Computed values

crystal & space group & theory & incompressibility [GPa] & experimental value \\
\hline
MgSiN$_2$ & P3m1 & SevenNet-l3i5 (machine-learned potential) & 160 & MgSiN2 (Pna21): bulk modulus 184 GPa (powder) \\
PbGe$_7$ & P3m1 & GGA-PBEsol & 58 & - \\
Fe$_7$Mn & P$\bar{6}$m2 & MEAM (force field) & 169 & - \\
ZrCoP & F-43m & WC & 182 & - \\
Ta5Nb5Si6 & I-4 & MACE-MPA-0 (machine-learned potential) & 259 & - \\
Pd & - & GGA-PBEsol & 205 & bulk modulus 193.1 GPa (fcc, 298 K, derived from single-crystal elastic constants) \\
Co & Fm$\bar{3}$m & DFT-LDA & 267 & bulk modulus 182 GPa (300 K) \\
YIn$_2$N$_3$ & P$\bar{3}$m1 & PET-MAD-S 1.6 (machine-learned potential) & 167 & - \\